DFT results

- monoclinic In2Ga2As3Sb (Pm, monoclinic), +2% biaxial strain parallel to (001): PBEsol+D3(BJ) energy relative to the unstrained cell 7.351 meV/atom, mean in-plane stress, positive in tension 2.292 GPa
- orthorhombic TiGeSi2O8 (Immm, orthorhombic), +2% biaxial strain parallel to (100): DFT-LDA computed smallest direct gap 1.554 eV
- trigonal In2CS (P3m1, trigonal): PET-OMat-S (machine-learned potential) (remark: without LO-TO splitting) highest zone-center phonon frequency 505 cm-1
- TiHI (P63/mmc): DFT (PBE) (remark: doubtful) volume 24.8 Å³/atom
- trigonal Y2InN3 (P-3m1, trigonal): PW91 shear modulus (Hill average) 85.53 GPa, Young's modulus (Hill average) 216.4 GPa, elastic constant C11 300.3 GPa, elastic constant C12 92.92 GPa, elastic constant C13 77.06 GPa
- trigonal EuMg2Sb2 (P-3m1, trigonal): WC largest spin moment on one atom 6.821 μB
- orthorhombic CoNi3B2 (Fmm2, orthorhombic), +1.5% biaxial strain in (001), no Poisson relaxation: SevenNet-l3i5 (machine-learned potential) energy relative to the unstrained cell 6.718 meV/atom, mean in-plane stress, positive in tension 7.905 GPa
- SC16 AlAs: MACE-MPA-0 (machine-learned potential) formation energy -0.34 eV/atom; vs lab value: AlAs (F-43m): formation enthalpy = -27.8 kcal/mol (298 K)
- YTaO4 (P-4m2), at 3 GPa: GW (G0W0@PBE) computed band gap 3.68 eV; vs lab value: YTaO4 (phase not stated) at ambient pressure: optical gap = 5.2 eV (luminescence excitation spectrum)
- monoclinic SnSiO4 (P2_1, monoclinic): DFT (PBE) mean electron effective mass 0.55 m_e
- hcp Fe (P63/mmc), +3% uniaxial strain along [11-20]: PET-OMAD-S (machine-learned potential) (remark: without LO-TO splitting) highest zone-center phonon frequency 305 cm-1
- orthorhombic PbAl2 (Immm, orthorhombic): MS2 (remark: doubtful: it includes the strain energy of another functional's geometry) formation energy 0.22 eV/atom
- Rh (Fm-3m): DFT (PBE) elastic constant C44 181.8 GPa, Poisson's ratio (Hill average) 0.252, longitudinal speed of sound in a polycrystal 6.139 km/s, transverse speed of sound in a polycrystal 3.537 km/s, elastic Debye temperature 483.5 K; vs lab value: C44 = 184 GPa (fcc, 300 K), Poisson's ratio = 0.27, longitudinal speed of sound = 6190 m/s, or 6.19 km/s (fcc, 293 K), transverse speed of sound = 3465 m/s (polycrystal, 293 K), Debye temperature = 480 K (fcc)
- cubic CsCl (Pm-3m, cubic), -4.5% biaxial strain in (110), no Poisson relaxation: MS2 (remark: without LO-TO splitting) highest zone-center phonon frequency 136 cm-1; vs lab value: CsCl (Pm-3m): highest zone-centre phonon = 101 cm⁻¹ (film, far-infrared transmission)
- tetragonal WMoO6 (P4cc, tetragonal), -0.5% biaxial strain parallel to (100): DFT (PBEsol) lowest optical phonon at the zone centre (negative if imaginary) -189.8 cm⁻¹
- 2H-WTe2 (P6_3/mmc, hexagonal), -1.5% biaxial strain parallel to (0001): rev-vdW-DF2 volume 25.1 Å³/atom
- orthorhombic FeB4: DFT (r2SCAN) density of states within about 0.2 eV of the Fermi level 0.291 states/eV per atom
- stannite Cu2MnSnS4, +3% biaxial strain parallel to (110): DFT (PBEsol) volume 20.3 Å³/atom
- rhombohedral ZrWTi2C4 (R-3m, rhombohedral), -3% biaxial strain parallel to (0001): revPBE density of states within about 0.2 eV of the Fermi level 0.246 states/eV per atom
- tetragonal Sr3HfTi2O9 (P4/mmm, tetragonal), pressurized to 2.5 GPa: DFT (PBEsol) hole mass (harmonic mean over directions) 1.232 m_e
- In2Al2N3As (Cm): DFT (PBE) computed band gap 0.00 eV
- ZrSSe (P3m1), +1.2% uniaxial strain along [11-20]: GFN1-xTB (tight binding) (remark: doubtful: it relaxed to a cell whose proportions differ from the given one's by over 8%) computed band gap 0.25 eV; vs lab value: unstrained ZrSSe (alloy, P-3m1): band gap = 1.32 eV (optical absorption)
- CoNiGeSi (P21): DFT-LDA (remark: doubtful: it includes the strain energy of another functional's geometry) formation energy -0.32 eV/atom
- In3AlAs4 (Pmm2): RPBE volume 29.1 Å³/atom